| crystal | symmetry | functional | theoretical electronic band gap [eV] | measured |
|---|---|---|---|---|
| ZnSiP2 | Pna21 | DFT (r2SCAN) | 1.75 | ZnSiP2 (chalcopyrite, I-42d): band gap = 2.05 eV (single crystal, 298 K, approximate value) |
| RbTlSb2Te4 | R-3m | hybrid DFT (HSE06) | 0.76 | - |
| orthorhombic aluminium antimonate | Pnc2, No. 30 | hybrid DFT (HSE06) | 4.10 | - |
| gamma-palladium dichloride | P21/c, No. 14 | DD-r²SCANH with spin-orbit coupling | 2.26 | - |
| Ba2HfGeO6 | Fm-3m | DFT (r2SCAN) | 4.68 | - |
| wurtzite zinc(II) selenide | - | DFT (LDA) | 1.29 | band gap = 2.8 eV (wurtzite, 300 K, direct) |
| monoclinic Cs2AgPS4 | C2, No. 5 | DD-r²SCANH with spin-orbit coupling | 4.60 | - |
| fergusonite YNbO4 | C2/c | DD-r²SCANH with spin-orbit coupling | 6.11 | band gap = 4.1 eV |
| tetragonal CsK2PdF5 | P4/mbm, No. 127 | hybrid DFT (HSE06) | 4.72 | - |
| monoclinic PbBeSiO4 | Cm, No. 8 | DD-r²SCANH with spin-orbit coupling | 6.07 | - |
| monoclinic U3Ir | C2, No. 5 | DFT (r2SCAN) | 0.00 | U3Ir (phase not stated): band gap = 0 eV (a metal, no gap) |
| monoclinic Pb2WO5 | Cc, No. 9 | hybrid DFT (HSE06) | 3.55 | Pb2WO5 (C2/m): optical gap = 3.9 eV (at an unstated temperature, by ultraviolet and visible reflectance, on a powder) |
| tetragonal mercury(I) fluoride | I4/mmm, No. 139 | optB86b-vdW | 1.63 | - |
| tetragonal Cd2SbI | P-4m2, No. 115 | DD-r²SCANH with spin-orbit coupling | 1.57 | - |
| Pb3WO6 | R3 | DFT (r2SCAN) | 2.47 | - |
| trigonal Cd3W4Se8Br6 | P312, No. 149 | hybrid DFT (HSE06) | 1.91 | - |
| orthorhombic SrPbGeS4 | Ama2, No. 40 | DFT (PBEsol) | 1.92 | - |
| rhombohedral CsRb3Ta4O12 | R3m, No. 160 | hybrid DFT (HSE06) | 4.10 | - |
| orthorhombic ScGeAsS2 | Pmn21, No. 31 | hybrid DFT (HSE06) | 1.92 | - |
| LaIrSi-type BaPtAs | - | DFT (r2SCAN) | 0.00 | - |
| monoclinic bismuth trioxide | - | DFT (r2SCAN) | 2.76 | band gap = 2.85 eV (α, monoclinic) |
| RbAlSiTe4 | Ama2 | r²SCAN+rVV10 | 1.30 | - |
| beta-tellurium(I) iodide | - | r²SCAN+rVV10 | 0.84 | band gap = 0.78 eV (β, single crystal, thermal gap from conductivity, electrical conductivity vs temperature) |
| tetragonal Li2SrGeS4 | I-42m, No. 121 | GW (G0W0 from r²SCAN) | 4.05 | band gap = 3.75 eV (powder, optical absorption edge) |
| AuS2 | C2/c | hybrid DFT (HSE06) | 1.62 | - |
| orthorhombic Ti5NbCuGe | Pmm2, No. 25 | DFT (r2SCAN) | 0.00 | - |
| KBr2Cl | P21/m | hybrid DFT (HSE06) | 2.95 | - |
| tetragonal Cu3NbSe2S2 | P-42m, No. 111 | hybrid DFT (HSE06) | 2.32 | - |
| orthorhombic Li3Au(OH)2 | Pmmn, No. 59 | hybrid DFT (HSE06) | 1.89 | - |
| wolframite-type scandium orthotantalate | - | an optimally tuned hybrid with spin-orbit coupling | 6.43 | - |
| orthorhombic SrZn2O3 | Immm, No. 71 | hybrid DFT (HSE06) | 2.99 | - |
| Ba2LuBiO6 | Fm-3m | r²SCAN+rVV10 | 2.36 | - |